When K2TaNbO6 (space group Pmm2) is calculated with HSE06@PBE, the calculated E_gap is 3.7 eV. As measured, KTa0.5Nb0.5O3 (alloy) has a band gap of 3.6 eV.
We ran HSE06@PBE on the strontium hafnium oxide SrHfO3 (space group Cmcm) (uniaxial [100] strain of +0.5%) and found that its calculated E_gap is 5.7 eV. In the lab, unstrained SrHfO3 (cubic perovskite, Pm-3m) shows a band gap of 6.1 eV.
We ran r2SCAN meta-GGA on orthorhombic perovskite MnLaO3 (+1.6% equibiaxial strain in (001)) and found that its calculated E_gap is 0.0 eV. When unstrained MnLaO3 (orthorhombic perovskite, Pnma) is measured, the band gap is 1.3 eV.
When ZrHf2GeO8 (space group C222) is calculated with HSE03, the calculated E_gap is 5.4 eV.
When LiOH (space group P4/nmm) (uniaxial [100] strain of +1.5%) is calculated with GW (G₀W₀@PBE), the calculated E_gap is 7.5 eV.
We ran DFT-LDA on the scandium nitride ScN (space group P6_3mc) (at the lattice parameters of GaN) and found that its calculated E_gap is 2.7 eV. Measurements on unstrained ScN (Fm-3m) find a band gap of 0.9 eV.
When Zn5S3Te2 (space group C2) (uniaxial [010] strain of +2%) is calculated with PBE+D3(BJ), the calculated E_gap is 1.5 eV.
We ran PBE+D3 on the sodium copper oxide NaCuO2 (space group P4/mmm) and found that its calculated E_gap is 0.0 eV.
When Ni2Cu3Al3 intermetallic (space group P-6m2) (at the lattice parameters of Pt2Cu3Al3) is calculated with DFT (PBEsol), the calculated E_gap is 0.0 eV.
When the magnesium beryllium oxide MgBeO2 (space group P3m1) (uniaxial [1-100] strain of +1%) is calculated with DFT-LDA, the calculated E_gap is 4.7 eV.
When HfSnO4 (space group P-4m2) is calculated with DFT-LDA, the calculated E_gap is 1.9 eV.
When the hafnium zirconium titanium oxide HfZr2TiO8 (space group Amm2) is calculated with HSEsol, the calculated E_gap is 4.4 eV.